DFT results

formula, symmetry, case, theory, remark, result, experiment
cubic La2TiFeO6, #225, -, PET-OMat-S (machine-learned potential), -, shear modulus (Hill average) 74.60 GPa; Young's modulus (Hill average) 192.2 GPa; elastic constant C11 274.9 GPa; elastic constant C12 89.56 GPa; elastic constant C44 64.50 GPa; Poisson's ratio (Hill average) 0.288, -
SrWO4, I41/amd, -, DFT (PBE), -, shear modulus (Hill average) 22.08 GPa; Young's modulus (Hill average) 58.93 GPa; elastic constant C11 112.5 GPa; elastic constant C12 19.60 GPa; elastic constant C13 35.95 GPa, -
trigonal GaAlNP, #156, -, DFT (PBEsol), doubtful, shear modulus (Hill average) 44.71 GPa; Young's modulus (Hill average) 118.2 GPa; elastic constant C11 158.1 GPa; elastic constant C12 84.87 GPa; elastic constant C13 67.28 GPa; elastic constant C33 251.5 GPa, -
tetragonal Mg4GeSiO8, #82, -, MACE-MPA-0 (machine-learned potential), -, shear modulus (Hill average) 41.79 GPa; Young's modulus (Hill average) 109.1 GPa; elastic constant C11 121.2 GPa; elastic constant C12 80.37 GPa; elastic constant C13 72.30 GPa; elastic constant C33 148.2 GPa, -
cubic Mg4SnSiO8, #216, -, MACE-MPA-0 (machine-learned potential), -, shear modulus (Hill average) 80.66 GPa; Young's modulus (Hill average) 206.7 GPa; elastic constant C11 238.2 GPa; elastic constant C12 117.6 GPa; elastic constant C44 98.01 GPa; Poisson's ratio (Hill average) 0.282, -
Cs2Cd2Br3F3, R-3m, -, SevenNet-0 (machine-learned potential), -, shear modulus (Hill average) 14.58 GPa; Young's modulus (Hill average) 38.35 GPa; elastic constant C11 58.17 GPa; elastic constant C12 26.87 GPa; elastic constant C13 23.03 GPa; elastic constant C33 51.08 GPa, -
zinc-blende SnGe, -, -, PET-OMat-S (machine-learned potential), -, shear modulus (Hill average) 27.00 GPa; Young's modulus (Hill average) 67.06 GPa; elastic constant C11 67.46 GPa; elastic constant C12 31.24 GPa; elastic constant C44 35.28 GPa, -
tetragonal CuCo2Pd, #99, -, SevenNet-0 (machine-learned potential), -, shear modulus (Hill average) 52.14 GPa; Young's modulus (Hill average) 139.9 GPa; elastic constant C11 248.3 GPa; elastic constant C12 76.26 GPa; elastic constant C13 133.3 GPa; elastic constant C33 154.0 GPa, -
zinc-blende ZnSe, -, -, Stillinger-Weber (force field), -, shear modulus (Hill average) 26.92 GPa; Young's modulus (Hill average) 70.61 GPa; energy relative to the wurtzite structure 0.00 meV/atom; Poisson's ratio (Hill average) 0.312; longitudinal speed of sound in a polycrystal 4.324 km/s; transverse speed of sound in a polycrystal 2.261 km/s, "shear modulus 29.1 GPa, Young's modulus 70.3 GPa, Poisson's ratio 0.28 (zinc blende), longitudinal speed of sound 4.58 km/s, transverse speed of sound 2.46 km/s"
face-centered cubic rhodium metal, -, -, GFN1-xTB (tight binding), -, shear modulus (Hill average) 87.82 GPa; Young's modulus (Hill average) 229.0 GPa; elastic constant C11 300.4 GPa; elastic constant C12 141.2 GPa; elastic constant C44 93.76 GPa; Poisson's ratio (Hill average) 0.304, "shear modulus 153 GPa, Young's modulus 378.54 GPa, C11 413 GPa (single crystal), C12 194 GPa (single crystal), C44 184 GPa (fcc, 300 K), Poisson's ratio 0.27"
monoclinic SnGeS2Se2, #6, -, PET-OMAD-S+D3(BJ) (machine-learned potential), -, shear modulus (Hill average) 23.60 GPa; Young's modulus (Hill average) 60.85 GPa; Poisson's ratio (Hill average) 0.289, -
rhombohedral Fe2Co4InPb, #166, -, SevenNet-0 (machine-learned potential), -, shear modulus (Hill average) 35.67 GPa; Young's modulus (Hill average) 100.3 GPa; elastic constant C11 240.0 GPa; elastic constant C12 157.6 GPa; elastic constant C13 140.0 GPa; elastic constant C33 250.2 GPa, -
cubic niobium nitride, -, -, PET-MAD-S 1.6 (machine-learned potential), -, shear modulus (Hill average) 75.29 GPa; Young's modulus (Hill average) 205.4 GPa; elastic constant C11 559.8 GPa; elastic constant C12 97.17 GPa; elastic constant C44 27.05 GPa; Poisson's ratio (Hill average) 0.364, "shear modulus 165 GPa (Voigt average of elastic constants measured by neutron scattering), Young's modulus 400 GPa (sound velocity), C11 608 GPa (295 K, neutron scattering), C12 134 GPa (295 K, neutron scattering), C44 117 GPa (295 K, neutron scattering), Poisson's ratio 0.26 (sound velocity)"
monoclinic TaW5Mo2, #6, -, MACE-MPA-0 (machine-learned potential), -, shear modulus (Hill average) 133.8 GPa; Young's modulus (Hill average) 355.3 GPa; Poisson's ratio (Hill average) 0.328; longitudinal speed of sound in a polycrystal 5.617 km/s; transverse speed of sound in a polycrystal 2.845 km/s; elastic Debye temperature 375.1 K, -
hexagonal gallium arsenide, #186, on the lattice of InAs, GFN1-xTB (tight binding), -, shear modulus (Hill average) 23.31 GPa; Young's modulus (Hill average) 53.65 GPa; elastic constant C11 58.67 GPa; elastic constant C12 11.37 GPa; elastic constant C13 7.02 GPa; elastic constant C33 62.44 GPa, "unstrained GaAs (F-43m): shear modulus 46.6 GPa; unstrained GaAs (zincblende, F-43m): Young's modulus 120 GPa"
GeSi11, P3m1, -, MACE-MPA-0 (machine-learned potential), -, shear modulus (Hill average) 52.01 GPa; Young's modulus (Hill average) 129.5 GPa; elastic constant C11 155.6 GPa; elastic constant C12 57.10 GPa; elastic constant C13 32.97 GPa; elastic constant C33 207.8 GPa, -
cubic Zr5SiN8, #216, -, PET-OMat-S (machine-learned potential), -, shear modulus (Hill average) 93.48 GPa; Young's modulus (Hill average) 243.7 GPa; elastic constant C11 319.3 GPa; elastic constant C12 149.9 GPa; elastic constant C44 99.86 GPa; Poisson's ratio (Hill average) 0.303, -
Mg2CdZn5Se8, R3m, -, PET-OMat-S (machine-learned potential), -, shear modulus (Hill average) 21.66 GPa; Young's modulus (Hill average) 56.87 GPa; elastic constant C11 81.38 GPa; elastic constant C12 37.41 GPa; elastic constant C13 30.84 GPa; elastic constant C33 94.14 GPa, -
cubic Rb4SnS4, #215, -, DFT (PBE), -, shear modulus (Hill average) 6.33 GPa; Young's modulus (Hill average) 16.41 GPa; elastic constant C11 24.82 GPa; elastic constant C12 7.70 GPa; elastic constant C44 5.17 GPa, -
cubic AlIn3Bi4, #215, -, DFT (PBEsol), doubtful, shear modulus (Hill average) 12.39 GPa; Young's modulus (Hill average) 33.36 GPa; elastic constant C11 50.85 GPa; elastic constant C12 28.98 GPa; elastic constant C44 13.46 GPa; Poisson's ratio (Hill average) 0.347, -
rhombohedral Hg5S4Se, #160, -, MACE-MPA-0 (machine-learned potential), -, shear modulus (Hill average) 14.27 GPa; Young's modulus (Hill average) 38.82 GPa; elastic constant C11 70.55 GPa; elastic constant C12 35.54 GPa; elastic constant C13 30.96 GPa; elastic constant C33 79.11 GPa, -
monoclinic La4LiGaO8, #12, -, SevenNet-0+D3(BJ) (machine-learned potential), -, shear modulus (Hill average) 59.05 GPa; Young's modulus (Hill average) 150.5 GPa; Poisson's ratio (Hill average) 0.274; longitudinal speed of sound in a polycrystal 5.302 km/s; transverse speed of sound in a polycrystal 2.957 km/s; elastic Debye temperature 413.2 K, -
rhombohedral Cd4HgTe5, #160, -, Stillinger-Weber (force field), -, shear modulus (Hill average) 18.73 GPa; Young's modulus (Hill average) 49.00 GPa; elastic constant C11 69.74 GPa; elastic constant C12 30.23 GPa; elastic constant C13 27.72 GPa; elastic constant C33 72.13 GPa, -
rock-salt SnTe, Fm-3m, -, DFT (LDA), -, shear modulus (Hill average) 33.48 GPa; Young's modulus (Hill average) 81.83 GPa; Poisson's ratio (Hill average) 0.222; longitudinal speed of sound in a polycrystal 3.741 km/s; transverse speed of sound in a polycrystal 2.236 km/s; elastic Debye temperature 235.7 K, "shear modulus 19.7 GPa (ultrasonic pulse echo), Young's modulus 51.2 GPa (ultrasonic pulse echo), Poisson's ratio 0.267 (isotropic average of measured elastic constants), longitudinal speed of sound 3.25 km/s (ultrasonic pulse echo), transverse speed of sound 1750 m/s (ultrasonic pulse echo), Debye temperature 170.5 K (NaCl type, 4.5e+20 carriers per cm³, from elastic constants)"
monoclinic Hg2ZnTe3, #5, -, PET-OMat-S (machine-learned potential), -, shear modulus (Hill average) 10.18 GPa; Young's modulus (Hill average) 25.08 GPa; Poisson's ratio (Hill average) 0.233; longitudinal speed of sound in a polycrystal 1.987 km/s; transverse speed of sound in a polycrystal 1.173 km/s; elastic Debye temperature 122.1 K, -
orthorhombic InGa3Sb4, #25, -, PET-OMAD-S (machine-learned potential), -, shear modulus (Hill average) 24.17 GPa; Young's modulus (Hill average) 61.83 GPa; Poisson's ratio (Hill average) 0.279; Vickers hardness (empirical estimate) 3.650 GPa; longitudinal speed of sound in a polycrystal 3.746 km/s; transverse speed of sound in a polycrystal 2.074 km/s, -
zinc-blende GaP, F-43m, -, DFT (PBE), -, shear modulus (Hill average) 51.23 GPa; Young's modulus (Hill average) 125.2 GPa; elastic constant C11 123.5 GPa; elastic constant C12 50.95 GPa; elastic constant C44 64.53 GPa, "shear modulus 55.3 GPa (isotropic average of measured elastic constants), Young's modulus 140 GPa, C11 140.5 GPa (298 K), C12 62.53 GPa (single crystal, 300 K), C44 70.33 GPa (single crystal, 300 K)"
monoclinic HfZrGe2O8, #6, -, SevenNet-l3i5 (machine-learned potential), -, shear modulus (Hill average) 28.82 GPa; Young's modulus (Hill average) 77.98 GPa; Poisson's ratio (Hill average) 0.353; longitudinal speed of sound in a polycrystal 4.471 km/s; transverse speed of sound in a polycrystal 2.132 km/s; elastic Debye temperature 313.1 K, -
cubic perovskite cesium tin iodide, -, -, PBE+SOC, -, shear modulus (Hill average) 7.16 GPa; Young's modulus (Hill average) 18.57 GPa; elastic constant C11 35.68 GPa; elastic constant C12 5.01 GPa; elastic constant C44 4.06 GPa; Poisson's ratio (Hill average) 0.297, -
tetragonal W2Al, #136, -, MACE-MPA-0 (machine-learned potential), -, shear modulus (Hill average) 96.67 GPa; Young's modulus (Hill average) 257.4 GPa; elastic constant C11 394.7 GPa; elastic constant C12 214.4 GPa; elastic constant C13 150.0 GPa; elastic constant C33 468.7 GPa, -
tetragonal K2TaNbS6, #123, -, DFT (LDA), -, shear modulus (Hill average) 44.33 GPa; Young's modulus (Hill average) 114.7 GPa; elastic constant C11 192.2 GPa; elastic constant C12 42.98 GPa; elastic constant C13 42.98 GPa; elastic constant C33 191.8 GPa, -
orthorhombic yttrium orthoaluminate, #74, -, SevenNet-0 (machine-learned potential), -, shear modulus (Hill average) 86.58 GPa; Young's modulus (Hill average) 224.2 GPa, -